1. triclinic In2Te3 (indium sesquitelluride) (space group P1, no. 1), sheet, 2 layers: HSE06+D3(BJ) computed band-gap energy 0.7 eV; vs experiment: bulk In2Te3 (high-temperature, sphalerite, F-43m): band gap = 1.04 eV (298 K)
2. YTaN2O (space group Pnma), (100) surface, 11.4 Å film: HISS+SOC computed band-gap energy 3.6 eV; vs experiment: bulk YTaN2O (alloy, Pnma): band gap = 2.1 eV (diffuse reflectance)
3. (101)-oriented tetragonal Fe2 Hf3 In1 surface (space group P4/mmm, no. 123), 11.7 Å film: optB86b-vdW computed band-gap energy 0.0 eV
4. (100)-oriented tetragonal As2 Cu1 U1 surface (space group P4/nmm, no. 129), 3.9 Å film: LDA computed band-gap energy 0.0 eV
5. Y2Cu2GeSn (space group P3m1): HSE06 computed band-gap energy 0.0 eV
6. monoclinic Cr2 Nb2 Ti1 V2 (space group C2/m, no. 12): HSE06 computed band-gap energy 0.0 eV
7. orthorhombic Co1 Fe1 Ni2 Ru3 (space group Amm2, no. 38): r²SCAN (remark: doubtful) computed band-gap energy 0.0 eV
8. (100)-oriented marcasite-type nickel diarsenide surface, 4.7 Å film: LDA computed band-gap energy 0.0 eV; vs experiment: bulk NiAs2 (β, rammelsbergite, marcasite type, Pnnm): band gap = 0.05 eV (ceramic, approximate thermal gap from 400-500 K data, sintered sample, resistivity versus temperature)
9. Hf5Se4 (space group I4/m), (110) surface, 7.3 Å film: PBEsol computed band-gap energy 0.0 eV
10. tetragonal Ge1 Pt2 Sr1 Zn1 (space group I-4m2, no. 119): r²SCAN computed band-gap energy 0.0 eV
11. monoclinic Cu4 S6 Se1 Si2 Te1 Zn2 (space group Pm, no. 6): optB88-vdW computed band-gap energy 0.5 eV
12. monoclinic Sb3 Sc1 Se4 Te2 (space group Pm, no. 6): LDA computed band-gap energy 0.5 eV
13. Zr4IrGa (space group I422), (100) surface, 9.9 Å film: PBEsol computed band-gap energy 0.0 eV
14. (110)-oriented orthorhombic Gd1 Rh1 Si1 surface (space group Pnma, no. 62), 3.7 Å film: HSE06 computed band-gap energy 0.0 eV
15. monoclinic Na2 O4 Pd1 Zn1 (space group P2/m, no. 10): HSE06 computed band-gap energy 1.8 eV
16. rhombohedral Cs1 F12 K1 Os2 (space group R-3m, no. 166): r2SCANh computed band-gap energy 3.2 eV
17. Y5Te (space group P4/mmm), (110) surface, 8.0 Å film: PBEsol computed band-gap energy 0.0 eV
18. TaVMnOs (space group I4/mmm): PBEsol computed band-gap energy 0.0 eV
19. Ba2CaGeTe4 (space group P2/m): HSE06 computed band-gap energy 2.3 eV
20. monoclinic As2 Bi1 Lu3 Sb1 Y1 (space group Pm, no. 6): PBEsol computed band-gap energy 0.0 eV
21. (100)-oriented tetragonal Pd1 Rh2 surface (space group I4/mmm, no. 139), 6.7 Å film: PBEsol computed band-gap energy 0.0 eV
22. In2Al2S3Se, sheet: LDA computed band-gap energy 2.1 eV
23. Al1 La1 Mg1 Ni1, (110) film, about 8 Å thick (on the ordered crystal's own axes), with Tl for the outermost Al: HSE06 computed band-gap energy 0.0 eV
24. Ni3 Ru4, (100) film, about 8 Å thick ({221} on the underlying cubic axes), with Rh for the outermost Ru: TM computed band-gap energy 0.0 eV
25. Ti2WSi2 (space group P4/mbm), (101) surface, 10.6 Å film: HISS+SOC computed band-gap energy 0.0 eV
26. orthorhombic Au1 Ga2 Pt1 (space group Pmc2_1, no. 26): HSE06 computed band-gap energy 0.0 eV
27. HfCu4Zn4 (space group I4/mmm), (100) surface, 8.4 Å film: PBEsol computed band-gap energy 0.0 eV
28. CaCuAs (space group I41md): HSE06 computed band-gap energy 0.0 eV
29. hexagonal C2 Ga1 Ta4 Zn1 (space group P-6m2, no. 187): HSE06 computed band-gap energy 0.0 eV
30. WRh (space group P4/mmm), (110) surface, 7.7 Å film: r²SCAN computed band-gap energy 0.0 eV; vs experiment: bulk WRh (phase not stated): band gap = 0 eV (a metal, no gap)
31. (001)-oriented tetragonal Al2 Ru1 surface (space group I4/mmm, no. 139), 12.6 Å film: PBEsol computed band-gap energy 0.0 eV; vs experiment: bulk Al2 Ru1 (Fddd): band gap = 0.3 eV (polycrystal, 95% dense, Arrhenius fit of resistivity above 500 K)
32. (110)-oriented cubic Ag1 In1 La1 Sr1 surface (space group F-43m, no. 216), 8.2 Å film: HSE06 computed band-gap energy 0.0 eV